Relaxed structures from a DFT study of La on Ga's site in GaN (P63mc)

They can include metastable forms, forms that only their symmetry keeps from distorting, and reference structures, such as a clean host or a free molecule. Many lattices were held, and may come from another functional.

A supercell with the defect (35 Ga, 1 La and 36 N atoms, charge +1, net moment 1 μB), relaxed in r2SCAN:
72
Lattice="9.567 0 0 4.7835 8.2853 0 0 0 10.3854" pbc="T T T"
Ga 3.215 1.846 0.014
Ga 6.254 1.845 0.016
Ga 4.793 4.605 0
Ga 11.183 4.621 0.014
Ga 7.965 4.651 0.011
Ga 6.417 7.332 0.011
Ga 12.703 7.25 0.017
N 4.793 4.605 1.946
N 9.569 7.364 1.945
N 3.193 1.843 1.966
N 6.397 1.837 1.957
N 7.988 4.597 1.963
N 11.167 4.602 1.966
N 6.383 7.377 1.964
N 12.765 7.379 1.958
N 9.589 1.851 2.242
Ga 4.785 0.912 2.597
Ga 3.201 3.686 2.601
Ga 6.384 3.689 2.596
Ga 4.795 6.441 2.596
Ga 7.979 6.445 2.601
Ga 11.156 6.447 2.597
Ga 1.632 0.91 2.687
Ga 7.958 0.909 2.695
Ga 9.579 3.716 2.688
N 4.78 0.912 4.54
N 3.197 3.684 4.547
N 6.377 3.686 4.541
N 4.788 6.437 4.541
N 7.975 6.443 4.547
N 11.155 6.441 4.54
N 1.611 0.909 4.627
N 7.956 0.908 4.627
N 9.568 3.699 4.627
Ga 9.571 1.841 5.213
Ga 3.207 1.851 5.194
Ga 6.347 1.855 5.179
Ga 4.786 4.601 5.194
Ga 7.957 4.612 5.197
Ga 11.181 4.61 5.194
Ga 6.381 7.343 5.197
Ga 12.755 7.327 5.179
Ga 9.565 7.361 5.19
N 3.198 1.855 7.133
N 6.329 1.856 7.116
N 7.948 4.608 7.139
N 11.181 4.6 7.133
N 6.372 7.338 7.139
N 12.747 7.312 7.117
N 9.561 7.358 7.147
N 9.542 1.825 7.233
N 4.783 4.6 7.154
Ga 7.884 0.867 7.648
Ga 1.642 0.889 7.736
Ga 9.566 3.737 7.734
Ga 4.764 0.913 7.778
Ga 3.192 3.682 7.789
Ga 6.373 3.68 7.782
Ga 4.782 6.436 7.782
Ga 7.967 6.438 7.785
Ga 11.148 6.427 7.778
N 7.566 0.682 9.572
N 1.801 0.813 9.661
N 4.749 0.9 9.731
N 6.396 3.668 9.749
N 9.58 3.918 9.659
N 7.969 6.441 9.737
N 11.13 6.423 9.732
N 4.783 6.461 9.749
N 3.196 3.684 9.752
La 9.42 1.76 10.339
Ga 9.552 7.354 10.38

A supercell with the defect (95 Ga, 1 La and 96 N atoms, charge +1, net moment 1 μB), relaxed in r2SCAN:
192
Lattice="12.756 0 0 6.378 11.047 0 0 0 15.5782" pbc="T T T"
Ga 3.272 1.847 0.011
Ga 9.422 1.839 0.008
Ga 6.359 1.856 0.012
Ga 4.795 4.611 0.002
Ga 7.972 4.61 0.001
Ga 11.144 4.668 0.008
Ga 14.387 4.664 0.008
Ga 15.944 7.34 0.011
Ga 6.382 7.364 0.001
Ga 9.563 7.359 0.01
Ga 17.461 10.006 0.008
Ga 8.027 10.07 0.01
N 3.196 1.845 1.965
N 6.381 1.846 1.963
N 9.573 1.839 1.953
N 4.787 4.606 1.956
N 7.979 4.603 1.954
N 11.168 4.601 1.961
N 14.356 4.607 1.963
N 6.381 7.372 1.954
N 9.567 7.365 1.961
N 12.757 7.362 1.955
N 15.95 7.366 1.962
N 7.975 10.134 1.961
N 11.161 10.129 1.955
N 14.351 10.127 1.952
N 17.54 10.134 1.953
N 12.771 1.849 2.201
Ga 4.791 0.919 2.61
Ga 7.967 0.916 2.608
Ga 3.195 3.687 2.61
Ga 6.381 3.687 2.602
Ga 9.571 3.686 2.606
Ga 4.788 6.446 2.602
Ga 7.974 6.445 2.6
Ga 11.163 6.449 2.607
Ga 14.352 6.45 2.609
Ga 6.382 9.208 2.607
Ga 9.573 9.204 2.608
Ga 12.754 9.204 2.596
Ga 15.938 9.204 2.608
Ga 1.629 0.914 2.672
Ga 11.141 0.91 2.677
Ga 12.766 3.715 2.668
N 12.758 9.207 4.549
N 1.618 0.912 4.609
N 4.788 0.922 4.56
N 7.975 0.923 4.557
N 11.148 0.914 4.607
N 3.191 3.684 4.563
N 6.382 3.686 4.552
N 9.572 3.682 4.559
N 12.76 3.707 4.607
N 4.787 6.447 4.552
N 7.974 6.446 4.551
N 11.162 6.446 4.558
N 14.354 6.448 4.559
N 6.38 9.212 4.559
N 9.569 9.206 4.558
N 15.948 9.208 4.557
Ga 3.204 1.846 5.22
Ga 6.38 1.846 5.194
Ga 9.558 1.847 5.218
Ga 12.764 1.847 5.198
Ga 4.788 4.607 5.194
Ga 7.973 4.607 5.193
Ga 11.159 4.612 5.217
Ga 14.361 4.613 5.219
Ga 6.381 7.365 5.193
Ga 9.568 7.365 5.195
Ga 12.758 7.368 5.196
Ga 15.949 7.365 5.194
Ga 7.979 10.12 5.218
Ga 11.165 10.127 5.196
Ga 14.349 10.126 5.194
Ga 17.539 10.117 5.218
N 6.376 1.843 7.146
N 4.785 4.605 7.147
N 7.969 4.605 7.145
N 6.377 7.362 7.145
N 9.565 7.363 7.148
N 12.754 7.365 7.148
N 15.945 7.362 7.147
N 11.161 10.125 7.148
N 14.346 10.124 7.145
N 3.19 1.842 7.169
N 9.563 1.842 7.167
N 12.755 1.84 7.161
N 11.159 4.604 7.167
N 14.351 4.604 7.169
N 7.972 10.124 7.167
N 17.537 10.123 7.167
Ga 1.591 0.922 7.798
Ga 4.786 0.917 7.787
Ga 7.963 0.916 7.783
Ga 11.163 0.922 7.796
Ga 3.195 3.687 7.79
Ga 6.377 3.684 7.786
Ga 9.56 3.689 7.787
Ga 12.755 3.678 7.799
Ga 4.784 6.444 7.786
Ga 7.971 6.444 7.787
Ga 11.16 6.448 7.789
Ga 14.348 6.448 7.788
Ga 6.379 9.197 7.787
Ga 9.57 9.202 7.789
Ga 12.753 9.204 7.788
Ga 15.936 9.201 7.784
N 4.785 0.916 9.739
N 7.959 0.914 9.735
N 3.196 3.687 9.74
N 6.377 3.684 9.742
N 9.558 3.69 9.736
N 4.784 6.444 9.742
N 7.971 6.444 9.743
N 11.161 6.448 9.742
N 14.346 6.447 9.74
N 6.379 9.196 9.737
N 9.571 9.203 9.742
N 12.752 9.204 9.743
N 15.932 9.199 9.735
N 1.588 0.923 9.766
N 11.159 0.92 9.765
N 12.754 3.675 9.766
Ga 9.543 1.85 10.348
Ga 17.534 10.103 10.348
Ga 3.199 1.848 10.363
Ga 6.372 1.844 10.374
Ga 12.752 1.839 10.408
Ga 4.786 4.606 10.383
Ga 7.967 4.606 10.382
Ga 11.15 4.609 10.366
Ga 14.36 4.608 10.365
Ga 6.377 7.36 10.382
Ga 9.565 7.363 10.378
Ga 12.754 7.365 10.381
Ga 15.943 7.359 10.375
Ga 7.972 10.114 10.364
Ga 11.161 10.126 10.381
Ga 14.344 10.123 10.376
N 6.365 1.847 12.328
N 3.207 1.854 12.312
N 9.515 1.855 12.298
N 4.784 4.604 12.341
N 7.966 4.604 12.342
N 11.139 4.612 12.319
N 14.368 4.61 12.315
N 6.375 7.36 12.342
N 9.561 7.36 12.333
N 12.752 7.359 12.339
N 15.942 7.351 12.329
N 7.971 10.1 12.318
N 11.156 10.126 12.339
N 14.341 10.122 12.335
N 17.524 10.076 12.299
N 12.733 1.824 12.436
Ga 1.66 0.885 12.922
Ga 11.058 0.863 12.858
Ga 12.756 3.752 12.93
Ga 4.786 0.919 12.974
Ga 7.941 0.915 12.963
Ga 3.193 3.685 12.974
Ga 6.374 3.683 12.977
Ga 9.558 3.684 12.966
Ga 4.781 6.442 12.976
Ga 7.97 6.443 12.976
Ga 11.153 6.45 12.972
Ga 14.349 6.445 12.975
Ga 6.374 9.199 12.965
Ga 9.57 9.194 12.97
Ga 12.747 9.2 12.976
Ga 15.923 9.181 12.963
N 10.747 0.688 14.779
N 1.857 0.8 14.851
N 4.823 0.913 14.929
N 7.893 0.901 14.92
N 3.195 3.687 14.938
N 6.384 3.688 14.937
N 9.581 3.669 14.936
N 12.776 3.939 14.857
N 4.79 6.45 14.936
N 7.973 6.447 14.936
N 11.146 6.477 14.929
N 14.362 6.477 14.93
N 15.887 9.148 14.92
N 6.373 9.232 14.936
N 9.593 9.173 14.928
N 12.744 9.198 14.932
La 12.635 1.746 15.479
Ga 12.756 7.367 15.576
Ga 11.167 10.126 15.577
Ga 14.324 10.113 15.574

A supercell with the defect (35 Ga, 1 La and 36 N atoms, charge +1, net moment 1 μB), relaxed in HSE06 with r2SCAN's correction to the forces for the k-mesh:
72
Lattice="9.5511 0 0 4.7755 8.2715 0 0 0 10.3603" pbc="T T T"
Ga 3.207 1.842 0.005
Ga 6.231 1.869 0.029
Ga 11.158 4.615 0.005
Ga 7.96 4.652 0.005
Ga 12.692 7.22 0.029
Ga 6.416 7.326 0.005
N 4.781 4.597 1.94
N 9.551 7.351 1.94
N 3.184 1.838 1.956
N 6.383 1.835 1.956
N 7.971 4.59 1.956
N 11.144 4.594 1.956
N 6.369 7.364 1.956
N 12.741 7.366 1.956
N 9.563 1.844 2.232
Ga 4.77 0.909 2.59
Ga 3.191 3.68 2.589
Ga 6.372 3.687 2.59
Ga 4.788 6.431 2.59
Ga 7.963 6.435 2.592
Ga 11.133 6.433 2.59
Ga 1.623 0.909 2.675
Ga 7.942 0.909 2.693
Ga 9.559 3.708 2.675
N 4.772 0.915 4.528
N 3.192 3.682 4.533
N 6.367 3.684 4.53
N 4.782 6.43 4.53
N 7.963 6.436 4.534
N 11.137 6.433 4.528
N 1.61 0.912 4.612
N 7.942 0.91 4.62
N 9.553 3.696 4.612
Ga 9.558 1.843 5.193
Ga 3.201 1.852 5.179
Ga 6.335 1.856 5.162
Ga 4.778 4.597 5.178
Ga 7.946 4.609 5.182
Ga 11.163 4.604 5.179
Ga 6.372 7.335 5.182
Ga 12.734 7.316 5.162
Ga 9.55 7.353 5.174
N 3.19 1.851 7.115
N 6.317 1.852 7.099
N 4.772 4.592 7.135
N 7.932 4.6 7.12
N 11.158 4.592 7.115
N 6.358 7.325 7.12
N 9.542 7.346 7.128
N 12.723 7.3 7.099
N 9.526 1.823 7.214
Ga 7.876 0.871 7.593
Ga 1.639 0.886 7.718
Ga 9.546 3.732 7.718
Ga 4.753 0.912 7.754
Ga 3.183 3.675 7.767
Ga 6.36 3.676 7.759
Ga 4.772 6.426 7.759
Ga 7.95 6.428 7.766
Ga 11.126 6.416 7.754
N 7.537 0.676 9.542
N 1.789 0.817 9.637
N 9.561 3.899 9.637
N 4.755 0.903 9.706
N 3.193 3.682 9.727
N 6.389 3.671 9.724
N 7.961 6.435 9.712
N 11.119 6.425 9.706
N 4.781 6.455 9.724
La 9.409 1.757 10.315
Ga 4.786 4.602 10.357
Ga 9.537 7.345 10.353

A supercell with the defect (35 Ga, 1 La and 36 N atoms, charge +1, net moment 1 μB), relaxed in PBEsol with r2SCAN's correction to the forces for the k-mesh:
72
Lattice="9.5416 0 0 4.7708 8.2633 0 0 0 10.3637" pbc="T T T"
Ga 3.209 1.848 0.015
Ga 6.247 1.84 0.011
Ga 7.941 4.639 0.011
Ga 11.156 4.614 0.015
Ga 12.669 7.246 0.012
Ga 6.397 7.316 0.011
N 6.375 1.832 1.95
N 4.775 4.592 1.94
N 9.539 7.343 1.938
N 3.181 1.837 1.961
N 7.962 4.584 1.957
N 11.134 4.589 1.961
N 6.361 7.356 1.957
N 12.726 7.357 1.95
N 9.561 1.846 2.226
Ga 4.769 0.908 2.59
Ga 3.188 3.676 2.595
Ga 6.362 3.678 2.588
Ga 4.777 6.424 2.588
Ga 7.954 6.428 2.594
Ga 11.123 6.43 2.59
Ga 1.624 0.907 2.677
Ga 7.933 0.907 2.679
Ga 9.55 3.705 2.677
N 4.769 0.914 4.528
N 3.19 3.679 4.535
N 6.361 3.681 4.528
N 4.777 6.424 4.528
N 7.956 6.43 4.535
N 11.127 6.429 4.528
N 1.608 0.911 4.614
N 7.938 0.912 4.609
N 9.545 3.692 4.614
Ga 9.547 1.84 5.201
Ga 3.2 1.85 5.182
Ga 6.333 1.854 5.166
Ga 4.775 4.594 5.181
Ga 7.937 4.604 5.183
Ga 11.153 4.603 5.181
Ga 6.365 7.327 5.184
Ga 9.542 7.347 5.179
Ga 12.723 7.314 5.165
N 3.186 1.849 7.116
N 6.308 1.851 7.098
N 4.766 4.587 7.136
N 7.923 4.594 7.121
N 11.147 4.587 7.116
N 6.351 7.316 7.121
N 9.531 7.338 7.13
N 12.709 7.291 7.098
N 9.512 1.818 7.217
Ga 7.855 0.862 7.643
Ga 1.633 0.885 7.716
Ga 9.536 3.725 7.715
Ga 4.748 0.91 7.763
Ga 3.179 3.671 7.772
Ga 6.351 3.669 7.764
Ga 4.764 6.419 7.764
Ga 7.942 6.42 7.767
Ga 11.115 6.411 7.763
N 7.558 0.69 9.552
N 1.803 0.813 9.636
N 9.557 3.915 9.635
N 4.736 0.903 9.709
N 3.189 3.679 9.729
N 6.379 3.662 9.726
N 4.771 6.447 9.726
N 7.949 6.427 9.714
N 11.101 6.408 9.71
La 9.4 1.76 10.308
Ga 4.781 4.597 10.362
Ga 9.529 7.34 10.356
